Calculated properties

Ce<sub>2</sub>RuAlO<sub>6</sub> (P4/mmm, no. 123), at 5 GPa | GGA-PBEsol | magnetic moment: 0.12 μB per atom
CoCu (Imma, no. 74) | GGA-PBE | magnetic moment: 0.81 μB per atom
K<sub>2</sub>Na<sub>2</sub>V<sub>2</sub>O<sub>5</sub> (P2<sub>1</sub>/c, no. 14) | PBE+U | magnetic moment: 0.00 μB per atom
GeV<sub>4</sub>C<sub>4</sub>Sn (Imm2, no. 44) | GGA-PBEsol | magnetic moment: 0.21 μB per atom
AgNiZr2F11 (C2/m) | PBE+U | magnetic moment: 0.13 μB per atom
Fe<sub>2</sub>Co<sub>7</sub>Pd (P3m1, no. 156) | r²SCAN | magnetic moment: 1.85 μB per atom
Ag2MnI6O18 (P3) | PBE+U | magnetic moment: 0.11 μB per atom
K2MnCrF7 (Imma) | PBE+U | magnetic moment: 0.73 μB per atom
Mn2Fe2N (Cmmm), -0.75% uniaxial strain along [001] | optB88-vdW | magnetic moment: 1.26 μB per atom
HfMnPb<sub>2</sub>Si<sub>2</sub> (C2/m, no. 12) | GGA-PBE | magnetic moment: 0.58 μB per atom
MnFeNi<sub>6</sub> (P4/mmm, no. 123) | WC | magnetic moment: 1.23 μB per atom
Li<sub>2</sub>MnCoAs<sub>2</sub> (P-4m2, no. 115), +1.6% uniaxial strain along [100] | LDA (remark: doubtful) | magnetic moment: 0.19 μB per atom
cobalt dichloride (C2/m, no. 12), on the lattice of FeCl2 | r2SCAN+rVV10 | magnetic moment: 0.00 μB per atom
CaMnPBr (Pmm2, no. 25), on the lattice of CaMnAsBr | GGA-PBEsol | magnetic moment: 1.23 μB per atom
AgEuHfWO<sub>6</sub> (F-43m, no. 216), on the lattice of NaEuHfWO6 | GGA-PBEsol | magnetic moment: 0.68 μB per atom
MnFeAlAs (P2<sub>1</sub>, no. 4), -1% uniaxial strain along [100] | LDA | magnetic moment: 0.71 μB per atom
L10 FeNi (P4/mmm, no. 123), -1% uniaxial strain along [110] | LDA | magnetic moment: 1.47 μB per atom; vs measured: unstrained Fe0.5Ni0.5 (alloy, Fm-3m): saturation moment per atom = 1.69 μB (experimental value quoted from Swartzendruber et al.)
LaSb<sub>2</sub>FeO<sub>6</sub> (R3, no. 146), at 7.5 GPa | HSE03 | magnetic moment: 0.50 μB per atom
Mn<sub>3</sub>Ta<sub>4</sub>O<sub>13</sub> (Cm, no. 8) | r²SCAN | magnetic moment: 0.25 μB per atom
MnVO<sub>4</sub> (Cmmm, no. 65), +2% biaxial strain in the (001) plane | LDA | magnetic moment: 0.51 μB per atom
Ni<sub>3</sub>Fe (Fm-3m, no. 225) | r2SCAN+rVV10 | magnetic moment: 1.22 μB per atom; vs measured: Ni3Fe (Cu3Au type, Pm-3m): saturation moment per atom = 1.2 μB (0 K, ordered state)
lanthanum iron oxide (R-3c, no. 167), spins ferromagnetic | GGA-PBE | magnetic moment: 0.64 μB per atom; vs measured: LaFeO3 (orthorhombic perovskite, Pnma): saturation moment per atom = 0.0088 μB (single crystal, in a saturating field, weak ferromagnetic moment of canted antiferromagnet)
MnNi2Al (Fm-3m), +3% uniaxial strain along [001] | LDA | magnetic moment: 0.98 μB per atom
TiV2NbO8 (C2/m), +0.5% biaxial strain in the (010) plane | GGA-PBE | magnetic moment: 0.25 μB per atom
ZrTi<sub>2</sub>VS<sub>8</sub> (P2/m, no. 10) | GGA-PBE | magnetic moment: 0.08 μB per atom
Sr<sub>2</sub>MnCoO<sub>6</sub> (P4/mmm, no. 123), -0.8% biaxial strain in the (100) plane | LDA | magnetic moment: 0.47 μB per atom
V3C2F (P-4m2), -1.2% biaxial strain in the (001) plane | GGA-PBE | magnetic moment: 0.29 μB per atom
CoCuRh4O8 (F-43m) | RPBE | magnetic moment: 0.24 μB per atom
GaVS<sub>2</sub>Se<sub>2</sub> (Pm, no. 6) | PBE+D3(BJ) | magnetic moment: 0.05 μB per atom
KSbCrO3 (Imm2, #44) | HSE | magnetic moment: 0.58 μB per atom
Na<sub>4</sub>FeO<sub>3</sub> (Cc, no. 9), +2% uniaxial strain along [001] | LDA+U | magnetic moment: 0.50 μB per atom
Hf2ZrNi3Si3 (P21/m) | GGA-PBE | magnetic moment: 0.00 μB per atom